Simulation summary

According to DFT-LDA, GaAl₂In₃Cu₆O₁₂ (P3̄1m, trigonal) has a calculated direct band gap of 0.661 eV. According to HSE06@PBE, ordered Cd₀.₈Hg₀.₂Se (Imm2, orthorhombic) (keeping the Cd₄HgS₅ lattice) has a calculated direct band gap of 1.326 eV. According to TPSS, Ba2BiTaO6 (C2/m) has a calculated direct band gap of 2.656 eV. Experiment gives Ba2BiTaO6 (R-3) a band gap of 3.2 eV (film, 40 nm, optical absorption). According to HSE06@PBE, alpha-quartz SiO2 (P3221) (at 4.5 GPa) has a calculated direct band gap of 8.376 eV. In experiments on SiO2 (P42/mnm) at ambient pressure, the optical gap is 8.75 eV (single crystal, 290 K, optical absorption threshold). At the r²SCANh level, Ge9Si (I-4m2) (+0.75% shear strain between [100] and [001]) (remark: doubtful: the step to a band edge, which was taken from another method's bands, may not hold here) shows a calculated direct band gap of 0.992 eV. At the HSE06@PBE level, LuBiAl2O6 (P4/mmm) shows a calculated direct band gap of 4.499 eV. At the SCAN level, ordered MgS₀.₅Te₀.₅ (P3m1, trigonal) shows a calculated direct band gap of 2.079 eV. According to HSE06@PBE, SiC (P6₃/mmc, hexagonal) has a calculated direct band gap of 2.523 eV. When SiC (cubic, F-43m) is measured, the smallest direct gap is 6.0 eV (300 K). According to r2SCAN meta-GGA, the scandium indium gallium oxide ScIn₂GaO₆ (R3, rhombohedral) (-2% uniaxial deformation along [11̄00]) has a calculated direct band gap of 3.276 eV. According to DFT-LDA, MgZnAl4O8 (F-43m) has a calculated direct band gap of 4.358 eV. According to HSE06@PBE, SnGeSi₂O₈ (Pm, monoclinic) (-2.25% (100) biaxial strain, out-of-plane dimension fixed) has a calculated direct band gap of 4.947 eV. At the PBE+D3(BJ) level, Sn₂GeSe₆ (C2/m, monoclinic) (-1.2% (001) biaxial strain) (remark: doubtful: the gap is so narrow that the bands may be crossed or inverted) shows a calculated direct band gap of 0.202 eV. At the r2SCAN meta-GGA level, AlGa₂P₂As (I4̄m2, tetragonal) shows a calculated direct band gap of 1.808 eV. At the PBE+D3(BJ) level, ordered GaSe₀.₅S₀.₅ (P6̄m2, hexagonal) (+2% [11̄00] uniaxial strain, lateral dimensions fixed) shows a calculated direct band gap of 0.843 eV. At the HSE06 hybrid DFT level, the lead hafnium titanium oxide Pb₂HfTiO₆ (P4mm, tetragonal) shows a calculated direct band gap of 3.905 eV. At the r2SCAN meta-GGA level, B₃N₂As (P6₃/mmc, hexagonal) (keeping the B₃N₂P lattice) (remark: doubtful: the gap is so narrow that the bands may be crossed or inverted) shows a calculated direct band gap of 0.054 eV. At the B3LYP level, the chromium silicide CrSi₂ (P6₄22, hexagonal) (pressure: 4.5 GPa) shows a calculated direct band gap of 1.857 eV. When CrSi2 (P6222) at ambient pressure is measured, the smallest direct gap is 0.67 eV (optical absorption). According to GW (G₀W₀@PBE), ZnSiN2 (R3m) has a calculated direct band gap of 1.772 eV. At the PBE0 level, hexagonal BN (-2.25% (0001) biaxial strain) shows a calculated direct band gap of 5.761 eV. Experimentally, BN (hexagonal (layered), P63/mmc) has a smallest direct gap of 6.42 eV (film, 300 K, photocurrent excitation spectroscopy). According to mBJ, rosiaite (PbSb₂O₆) (+1% (112̄0) biaxial strain) has a calculated direct band gap of 3.589 eV. According to RPBE+U, the strontium calcium titanium oxide SrCaTi₂O₆ (Cmmm, orthorhombic) (+2% (001) biaxial strain, out-of-plane dimension fixed) has a calculated direct band gap of 2.399 eV. According to GGA-PBE, tetragonal TiBaO₃ has a calculated direct band gap of 2.392 eV. Measurements on it find a smallest direct gap of 3.13 eV (tetragonal, single crystal, 298 K, from k^2 extrapolation, optical absorption edge). At the PBE+D3 level, the aluminum chloride AlCl₃ (C2/m, monoclinic) (+0.75% (001) biaxial strain) shows a calculated direct band gap of 5.080 eV. According to LDA (VWN), the sodium bismuth hafnium oxide NaBiHf₂O₆ (P4/mmm, tetragonal) (pressure: 20 GPa) has a calculated direct band gap of 2.572 eV. According to r²SCAN+D3(BJ), ordered Cs₀.₅Rb₀.₅H (R3̄m, rhombohedral) has a calculated direct band gap of 2.861 eV. At the AM05 level, ordered GaAs₀.₅P₀.₅ (Cm, monoclinic) (-2% uniaxial deformation along [001]) shows a calculated direct band gap of 0.882 eV. In experiments on GaAs0.5P0.5 (alloy, F-43m), the smallest direct gap is 2.04 eV (polycrystal, 1e+17 carriers per cm³, 300 K, electroreflectance). According to HSE06 hybrid DFT, tausonite (TiSrO₃) (-2.4% uniaxial deformation along [110]) has a calculated direct band gap of 3.561 eV. When unstrained TiSrO3 (cubic perovskite, Pm-3m) is measured, the smallest direct gap is 3.75 eV. According to GGA-PBE, the lithium bismuth lead oxide LiBiPb₂O₆ (R3, rhombohedral) has a calculated direct band gap of 1.242 eV. According to HSE06@PBE, the cadmium chloride CdCl₂ (R3̄m, rhombohedral) (-1.5% uniaxial deformation along [11̄00]) has a calculated direct band gap of 4.916 eV. Experimentally, unstrained CdCl2 (R-3m) has a band gap of 6.4 eV (single crystal, near-normal-incidence reflectance). At the PBE0 level, GeSi2 (C2/m) shows a calculated direct band gap of 2.409 eV. According to DFT-LDA, FeGa3 (P42/mnm) (+1.2% biaxial strain in the (001) plane) has a calculated direct band gap of 0.694 eV. At the GGA-PBEsol level, the indium gallium aluminum phosphide InGa₂AlP₄ (Pm, monoclinic) shows a calculated direct band gap of 0.989 eV.